First-principles data

With DFT-r2SCAN, we obtain for a (010)-oriented surface of As2CrMo in Pmc21 (6.2-Å-thick slab) a workfunction of 3.34 eV.
Calculations on a (100)-oriented surface of CuGe2MnSr in I-4m2 (4.2-Å-thick slab) with HISS (remark: doubtful: it includes the strain energy of another functional's geometry) yield a surface energy per unit area of 0.97 J/m².
Calculations on a (100)-oriented surface of B2Fe5 in Cmmm (5.8-Å-thick slab) with DFT-r2SCAN yield a mean density of states in a window of roughly ±0.2 eV centred on EF of 0.607 states/eV per atom, a spin polarization near the Fermi level of -39.68 % and a maximum local spin moment of 3.228 μ_B.
Calculations on Sb2Sr2Zn in Cmc21 with DFT-HSE06 yield a calculated electronic band gap of 1.00 eV.
With MS0, we obtain for Co2Cu5 in Immm a net magnetization of 0.52 μ_B/atom.
With HSEsol, we obtain for a (110)-oriented surface of ordered InAs0.5Sb0.5 in Pmc21 (3.9-Å-thick slab) a calculated electronic band gap of 1.86 eV. Experimentally, InAs0.5Sb0.5 (alloy, zinc blende, F-43m) has a band gap of 0.11 eV (film, 5 K, magneto-infrared transmission).
Calculations on a (100)-oriented surface of NbPd in C2/m (9.1-Å-thick slab) with MS1 (remark: doubtful: it includes the strain energy of another functional's geometry) yield a surface energy per unit area of 1.99 J/m².
With DFT-PBEsol, we obtain for the (10-10) surface of PdNi5 in P-62m (3.8 Å film) a workfunction of 4.56 eV.
With DFT-r2SCAN, we obtain for a neutral La vacancy (next to 3 Au, 1 La and 12 Ni) in La3Ni8Au in Cm (36-atom cell) (remark: doubtful: a label or description may not fit the structure that was computed) a mean density of states in a window of roughly ±0.4 eV centred on EF of 0.787 states/eV per atom.
Calculations on Al3Cu3Se8Si in P-4 with DFT-r2SCAN yield an electron effective mass of 0.21 m_e.
With HISS, we obtain for the (110) surface of Sc2ZrPd in P4/mmm (7.0 Å film) (remark: doubtful: it includes the strain energy of another functional's geometry) a surface energy per unit area of 1.40 J/m².
With DFT-HSE06, we obtain for a Bi-on-Ru substitution in KO6Ru2Sc in Imm2 (1 of 6 replaced) a total magnetization of the cell of 11 μ_B and a maximum local spin moment of 1.535 μ_B.
With rev-vdW-DF2, we obtain for a (001) film of Sc3Ir2Ga4 (about 14 Å thick (on the ordered crystal's own axes), with Pb for the outermost Ga) a workfunction of 3.96 eV.
Calculations on a Ta-on-Zr substitution (site 1 of 2) in HfInZr6 in P-6m2 (16.7% Ta doping) with HSE12s yield a mean density of states in a window of roughly ±0.4 eV centred on EF of 0.741 states/eV per atom.
With DFT-PBEsol, we obtain for a Sn-on-As substitution in AsCNbTa in P-3m1 (1 of 8 replaced) a substitution energy E_sub of 1.57 eV.
With DFT-PBEsol, we obtain for a (010)-oriented surface of CFeGe2MnSc2 in Cm (5.5-Å-thick slab) a workfunction of 4.14 eV.
Calculations on a Sc-on-Mo substitution in fergusonite-type CaMoO4 (1 of 4 replaced) with r2SCAN+rVV10 yield a substitution energy E_sub of 4.19 eV.
Calculations on a (100)-oriented surface of CoNi4 in I4/m (8.2-Å-thick slab) with HISS (remark: doubtful: the cells may be in different spin or electronic states, so their differences needn't come from the stated change) yield a net magnetization of 1.11 μ_B/atom.
With DFT-HSE06, we obtain for a (110) film of Ta3NbMn2 (about 9 Å thick ({110} on the underlying cubic axes), with Co for the outermost Mn) a workfunction of 4.51 eV.
With MACE-MPA-0+D3(BJ) (machine-learned potential), we obtain for CsMgAgS2 in Cmme an enthalpy of formation of -1.09 eV/atom.
With DFT-HSE06, we obtain for Sb6S2Te7 in C2/m a lattice constant a of 21.81 Å, a b of 4.193 Å, a unit cell dimension c of 14.35 Å, a ρ of 5.695 g/cm3, an average nearest-neighbour interatomic distance of 2.845 Å and an angle β between the conventional lattice vectors a and c of 131.4 °.
With r2SCAN+rVV10, we obtain for neutral Ga on the Fe site in CCrFe2Ga in P4/mmm (30 atoms per supercell, pure elements as reference) a ΔEf of 1.30 eV.
Calculations on Cd substituting for Ag in AgCuAsO4 in I-4 (1 in 4) with AM05 (remark: doubtful: it includes the strain energy of another functional's geometry) yield a substitution energy E_sub of -1.91 eV.
Calculations on a neutral Co-on-Li antisite in LiZrCoGe in F-43m (32-atom cell) with r2SCAN+rVV10 yield a total magnetization of the cell of 2 μ_B and a maximum local spin moment of 1.581 μ_B.
With DFT-r2SCAN, we obtain for a neutral Ni vacancy in perovskite KNiF3 in Pm-3m (40-atom cell) an average outward displacement of the defect's nearest neighbors of 0.185 Å and a largest displacement magnitude among host-lattice atoms of 0.185 Å.
Calculations on a neutral Sr vacancy (3-fold site) in orthorhombic SiSr2 (24-atom cell, Sr-rich growth conditions) with rev-vdW-DF2 yield a ΔEf of 2.41 eV.
Calculations on Re3Ti5 in Pmm2 with r2SCAN+SOC yield an enthalpy of formation of -0.25 eV/atom.
With DFT-HSE06, we obtain for Ca2Nb2O7 in Fd-3m a calculated largest Eg near the Fermi energy of 2.916 eV and a calculated electronic gap between occupied and empty levels of 2.916 eV. Experiment gives Ca2Nb2O7 (phase not stated) a band gap of 4.3 eV (powder).
Calculations on an Ag-on-Rh substitution in Ni2RhSc4Zn in R-3m (1 of 4 replaced) with DFT-PBEsol yield a mean density of states in a window of roughly ±0.4 eV centred on EF of 0.713 states/eV per atom.
With DFT-HSE06, we obtain for SbZr in Cmcm a mean density of states in a window of roughly ±0.4 eV centred on EF of 0.465 states/eV per atom.
Calculations on the (10-10) surface of PdPtSb2 in P-3m1 (7.1 Å film) with DFT-PBEsol yield a workfunction of 4.66 eV.
Calculations on a (11-20)-oriented surface of Co3NiRh2 in P3m1 (7.7-Å-thick slab) with DFT-HSE06 yield a net magnetization of 1.57 μ_B/atom.